{"formula": "Al₂In₂PAs₃", "sg": "Cm, No. 8", "xc": "GGA-PBEsol", "remark": "doubtful", "static dielectric constant": 13}
{"formula": "CdZnPt₄Sc₂", "sg": "Cmmm, No. 65", "xc": "MACE-MPA-0 (machine-learned potential)", "atomic volume [Å³/atom]": 17}
{"formula": "CoSi₂ (cobalt disilicide)", "sg": "I4/mcm, No. 140", "case": "pressurized to 6 GPa", "xc": "HSE06", "mean density of states in a window of roughly ±0.2 eV centred on EF [states/eV per atom]": 0.234}
{"formula": "Cd2LaZn3", "sg": "P6/mmm", "xc": "LDA", "mean density of states in a window of roughly ±0.2 eV centred on EF [states/eV per atom]": 0.404}
{"formula": "VPd", "sg": "Pmma", "xc": "PET-OMAD-S (machine-learned potential)", "remark": "without LO-TO splitting", "highest Γ-point phonon frequency [1/cm]": 250}
{"formula": "CdMg2S2O", "sg": "Cm", "xc": "EV93", "calculated Eg [eV]": 1.4}
{"formula": "CsICl₂ (cesium dichloroiodide)", "sg": "P6₃/mmc, No. 194", "xc": "r²SCAN", "remark": "without LO-TO splitting", "highest Γ-point phonon frequency [1/cm]": 276}
{"formula": "InNiAuPd", "sg": "Pmmm, No. 47", "xc": "TPSS", "atomic volume [Å³/atom]": 16}
{"formula": "YLi₂NaAs₂", "sg": "P3̄m1, No. 164", "xc": "MACE-MPA-0 (machine-learned potential)", "softest optical mode frequency at q = 0 (negative if unstable) [1/cm]": 110.1}
{"formula": "AlTe (aluminum monotelluride)", "sg": "Fm3̄m, No. 225", "case": "+0.75% [001] uniaxial strain", "xc": "r²SCAN", "softest optical mode frequency at q = 0 (negative if unstable) [1/cm]": 102.5}
{"formula": "AgBa₂", "sg": "Amm2, No. 38", "xc": "LDA", "remark": "doubtful: it includes the strain energy of another functional's geometry", "formation energy per atom [eV per atom]": -0.1}
{"formula": "CuCa", "sg": "Cmcm, No. 63", "xc": "SevenNet-l3i5 (machine-learned potential)", "softest optical mode frequency at q = 0 (negative if unstable) [1/cm]": 100.9}
{"formula": "YSF (yttrium fluorosulfide)", "sg": "P6₃mc, No. 186", "xc": "r²SCAN", "remark": "without LO-TO splitting", "highest Γ-point phonon frequency [1/cm]": 337}
{"formula": "B₄AsP₃", "sg": "Cm, No. 8", "xc": "r²SCAN", "remark": "doubtful", "average electron effective mass [m₀]": 0.34}
{"formula": "NiSn", "sg": "P63/mmc", "xc": "r2SCAN+rVV10", "atomic volume [Å³/atom]": 17, "measured": "volume = 18.18 Å³/atom (diffraction)"}
{"formula": "ZrZn₂O₄", "sg": "Fd3̄m, No. 227", "xc": "GGA-PBEsol", "softest optical mode frequency at q = 0 (negative if unstable) [1/cm]": 106.6, "orientationally averaged electronic relative permittivity εr,∞": 4.697, "isotropic average of the lattice thermal conductivity tensor at 300 K [W/(m K)]": 7.183, "directionally averaged lattice thermal conductivity at 300 K without isotope scattering [W/(m K)]": 7.245, "static refractive index n(0) averaged over directions": 2.167, "optical anisotropy Δn (ne − no)": 0.000}